Computed values

Task: estimate the DFT-HSE06 result for the (001) face of ScTi<sub>3</sub> (space group Pmmn, #59) (20.9 Å film).
Answer: calculated band gap 0.00 eV

Task: estimate the DFT-PBEsol result for the (110) surface of Hf5CN4 (space group C2/m) (9.1 Å film).
Answer: surface energy 2.99 J/m²

Q: What does DFT-HSE06 give for As substituting for O in reidite (ZrSiO4) (space group I41/a) (1 in 16)?
A: The substitution energy is 9.32 eV.

Q: What does DFT-r2SCAN give for the (11-20) face of KGdS<sub>2</sub> (space group R-3m, #166) (6.1 Å film)?
A: The largest spin moment on one atom is 7.004 μB.

Q: What does DFT-r2SCAN give for an Ag<sub>Cr</sub><sup>0</sup> center in Ag<sub>2</sub>CrO<sub>2</sub> (space group P-3m1, #164) (35-atom cell, from the pure elements)?
A: The defect formation energy is 6.68 eV.

Task: estimate the DFT (LDA) result for an Ag<sub>Ga</sub> center in MnGa<sub>4</sub> (space group Im-3m, #229) (1 in 32).
Answer: density of states within about 0.4 eV of the Fermi level 0.425 states/eV per atom, net spin moment of the cell 0.000 μB and largest spin moment on one atom 0.691 μB

Task: estimate the DFT-PBEsol result for the (010) face of La<sub>3</sub>As<sub>2</sub>S (space group Immm, #71) (9.0 Å film).
Answer: density of states within about 0.2 eV of the Fermi level 0.290 states/eV per atom

Task: estimate the DFT-PBEsol result for P substituting for S in K2Li2SSe (space group P4mm) (1 in 4).
Answer: net spin moment of the cell 1 μB and largest spin moment on one atom 0.454 μB

Q: What does DFT-PBEsol give for Mn substituting for Sb in Ba2MgSbO6 (space group Fm-3m) (1 in 4) (remark: doubtful)?
A: The substitution energy is 0.03 eV.

Q: What does r²SCAN+SOC give for the (100) face of CaIr<sub>2</sub>In<sub>7</sub> (space group I4/mmm, #139) (9.1 Å film)?
A: The density of states within about 0.2 eV of the Fermi level is 0.562 states/eV per atom.

Q: What does HSE06+D3 give for a 2D sheet of CuC<sub>3</sub>NH<sub>4</sub>I (space group P-1, #2) (1 layer)?
A: The electron affinity is 3.14 eV.

Q: What does GLLB-SC give for a 2D sheet of ZnPS<sub>3</sub> (space group P-1, #2) (2 layers) (remark: doubtful)?
A: The mean electron mass is 0.87 electron masses.

Task: estimate the DFT-PBEsol result for a neutral Fe vacancy (site 1 of 2) in Ta4CrFe3 (space group P4/mmm) (32-atom cell).
Answer: density of states within about 0.4 eV of the Fermi level 0.848 states/eV per atom, spin polarisation near the Fermi level 30.76 %, net spin moment of the cell 5.366 μB and largest spin moment on one atom 1.000 μB

Task: estimate the HSE06+D3(BJ) result for a 2D sheet of Cu<sub>2</sub>TiTe<sub>3</sub> (space group P2<sub>1</sub>/m, #11) (1 layer) (remark: doubtful).
Answer: electron affinity 4.26 eV

Task: estimate the DFT-HSE06 result for a Pb<sub>Ni</sub> center in 2H-barium nickel trioxide (1 in 6).
Answer: calculated widest gap near the Fermi level 3.365 eV and calculated gap between filled and empty levels 3.365 eV

Q: What does DFT-PBEsol give for a Cr<sub>Ru</sub> center in Ru<sub>2</sub>B<sub>3</sub> (space group P6<sub>3</sub>/mmc, #194) (1 in 16)?
A: The density of states within about 0.4 eV of the Fermi level is 0.224 states/eV per atom.

Task: estimate the DFT-HSE06 result for the (10-11) face of La<sub>2</sub>Pd<sub>6</sub>Sn (space group P-3m1, #164) (15.4 Å film).
Answer: work function 2.77 eV

Q: What does DFT-r2SCAN give for a V<sub>Ba</sub><sup>0</sup> center in BaLaTe<sub>2</sub> (space group P6<sub>3</sub>/mmc, #194) (32-atom cell)?
A: The density of states within about 0.4 eV of the Fermi level is 0.479 states/eV per atom.

Q: What does r²SCAN+rVV10 give for a neutral F vacancy (next to 1 Ni and 1 Y) in Y2NiF8 (space group C2/m) (33-atom cell)?
A: The calculated gap between filled and empty levels is 0.357 eV.

Task: estimate the r²SCAN+SOC result for a V<sub>Cu</sub><sup>0</sup> center in BaCu<sub>2</sub>Al<sub>3</sub> (space group Cmcm, #63) (24-atom cell, from the pure elements) (remark: doubtful: it includes the strain energy of another functional's geometry).
Answer: defect formation energy 1.59 eV

Task: estimate the r²SCAN+D3(BJ) result for a Br<sub>Se</sub> center (site 3 of 7) in Ga<sub>5</sub>Al<sub>3</sub>TeSe<sub>7</sub> (space group P3m1, #156) (1 in 21).
Answer: lattice constant a 3.791 Å, lattice constant c 32.64 Å, mean distance from the doped site to its 3 nearest neighbours 2.668 Å and change in volume per atom 0.017 %

Task: estimate the WC result for SnGe<sub>5</sub>Se<sub>12</sub> (space group C2, #5) (remark: doubtful: it includes the strain energy of another functional's geometry).
Answer: energy of formation -0.19 eV per atom

Task: estimate the rev-vdW-DF2 result for the (100) face of Mg<sub>2</sub>Sn<sub>2</sub>GeO<sub>8</sub> (space group C2/m, #12) (15.0 Å film).
Answer: electron affinity 3.83 eV

Q: What does DFT-r2SCAN give for Mn substituting for Cr in Cr2Ag2SbS6 (space group C2/m) (1 in 6)?
A: The lattice constant a is 6.327 Å, the lattice constant b is 10.81 Å, the lattice constant c is 7.310 Å, the mean distance from the doped site to its 6 nearest neighbours is 2.449 Å and the change in volume per atom is -1.194 %.

Task: estimate the DFT-r2SCAN result for the (110) face of MgRh<sub>3</sub>In<sub>2</sub> (space group P4/mmm, #123) (4.5 Å film).
Answer: density of states within about 0.2 eV of the Fermi level 0.718 states/eV per atom

Q: What does DD-RSH-CAM give for chalcopyrite AgAlS2 (space group I-42d)?
A: The calculated widest gap near the Fermi level is 3.795 eV and the calculated gap between filled and empty levels is 3.795 eV.
In experiments on it, the band gap is 3.13 eV (single crystal, room-temperature gap).

Task: estimate the BEEF-vdW result for the (110) face of CoNiZn<sub>2</sub> (space group Fm-3m, #225) (4.0 Å film).
Answer: work function 4.46 eV

Q: What does DFT-PBEsol give for a Be<sub>Ge</sub> center in 2H-germanium (2.78% Be)?
A: The calculated gap between filled and empty levels is 0.000 eV.

Q: What does DFT-r2SCAN give for S substituting for O in CaIrO3 (space group P6322) (1 in 18)?
A: The lattice constant a is 5.539 Å, the lattice constant c is 5.203 Å, the mean distance from the doped site to its 2 nearest neighbours is 2.282 Å and the change in volume per atom is 2.695 %.

Task: estimate the r²SCAN-L result for Hf<sub>3</sub>NbCN<sub>2</sub> (space group Imm2, #44).
Answer: density of states within about 0.4 eV of the Fermi level 0.454 states/eV per atom

Q: What does DFT-r2SCAN give for the (110) face of Nb<sub>2</sub>Ru<sub>3</sub>Al (space group P4/mmm, #123) (8.7 Å film)?
A: The surface energy is 2.16 J/m².

Q: What does HISS give for the (101) surface of scheelite-type CaMoO4 (space group I41/a) (14.2 Å film)?
A: The electron affinity is 2.01 eV.